| compound | space group | system | expt. | method | calculated lowest direct bandgap [eV] |
|---|---|---|---|---|---|
| orthorhombic ordered Hf₀.₂₅Zr₀.₂₅Ti₀.₅O₂ | C222, No. 21 | - | - | GLLB-SC | 4.391 |
| cubic ordered ZnSe₀.₂₅S₀.₇₅ | P4̄3m, No. 215 | - | - | HSE06@PBE | 2.957 |
| monoclinic yttrium orthotantalate | P2₁/c, No. 14 | - | YTaO4 (C2/c): band gap = 5.0 eV (transmittance) | HSE06 | 4.223 |
| rock-salt caesium bromide | Fm3̄m, No. 225 | at 3 GPa | CsBr (CsCl type, Pm-3m) at ambient pressure: band gap = 7.3 eV (mostly low-temperature values) | PBEsol | 4.634 |
| monoclinic ordered Ga₀.₃₇₅Al₀.₆₂₅N | Cm, No. 8 | -1.5% biaxial strain in the (001) plane | - | PBEsol | 3.311 |
| tetragonal Al₂GaSb₃ | I4̄m2, No. 119 | - | - | HSE06@PBE | 1.314 |
| trigonal ordered AsTeCl₀.₅I₀.₅ | P3m1, No. 156 | - | - | GW (G0W0 from PBEsol) | 1.154 |
| BaSrSb4O12 | P2/m | +2.25% uniaxial strain along [100], other dimensions held | - | HSE06@PBE | 4.466 |
| trigonal Zn₂CdTe₃ | P3m1, No. 156 | - | - | GW (G0W0 from PBE) | 1.399 |
| trigonal ordered Sc₀.₂₅In₀.₂₅Al₀.₅N | P3m1, No. 156 | at 1.5 GPa | - | PBE | 1.586 |
| monoclinic ordered In₀.₂₅Ga₀.₅Al₀.₂₅P | Pm, No. 6 | - | - | LDA | 0.881 |
| tetragonal ordered InP₀.₅As₀.₅ | P4̄m2, No. 115 | +0.75% biaxial strain in the (001) plane | - | GW (G0W0 from PBE) | 0.552 |
| tetragonal barium dicarbide | I4/mmm, No. 139 | - | - | HSE06@PBE | 3.360 |
| rhombohedral ordered PbSe₀.₂₅Te₀.₇₅ | R3̄m, No. 166 | +3% uniaxial strain along [11-20] | - | rev-vdW-DF2 | 0.727 |
| rhombohedral ordered GaSe₀.₇₅S₀.₂₅ | R3m, No. 160 | - | - | PBEsol+D3 | 0.891 |
| monoclinic Ta₂LuYO₈ | P2, No. 3 | - | - | HSE06@PBE | 6.376 |